Computed values

Compound  Symmetry  System  Method  Remark  Result  experiment
RhCu  No. 123  -  r²SCAN+SOC  -  net spin moment 0.49 μ_B/atom  -
SrPb2SnO  P4/mmm  -  vdW-DF-cx  without LO-TO splitting  maximum zone-center phonon frequency (no LO-TO splitting) 342 1/cm  -
Tl$_{2}$Ga$_{2}$S$_{2}$TeSe  No. 6  -  PBEsol+D3(BJ)  doubtful: it includes the strain energy of another functional's geometry  formation enthalpy -0.34 eV per atom  -
MgLa$_{2}$O$_{4}$  No. 74  -  r²SCAN+D3(BJ)-ATM  -  formation enthalpy -3.33 eV per atom  -
Ni2SiO4  Fd-3m  +1.6% biaxial strain in the (110) plane, other dimensions held  DFT-HSE06  -  largest local spin magnetic moment μ$_{spin}$ 1.749 μ_B; energy difference ΔE with respect to the unstrained lattice 7.417 meV atom⁻¹; avg. in-plane stress (+ = tension) 7.698 GPa  Ni2SiO4 (Pnma): ordered moment = 2.08 μB (for Ni, the larger of two sites' moments, at 2 K, by neutron diffraction, on a powder)
SrBiBS$_{4}$  No. 12  under biaxial strain of -1.2% in the (100) plane  DFT-r2SCAN  -  cell volume per atom 23.4 Å³ per atom  -
MoNi$_{3}$  No. 194  -  DFT (LDA)  -  density of states N(E) averaged over approximately E$_{F}$ ± 0.2 eV 1.008 states/eV per atom  -
La4O  Pm-3m  -  DFT-HSE06  -  density of states N(E) averaged over approximately E$_{F}$ ± 0.4 eV 0.927 states/eV per atom  -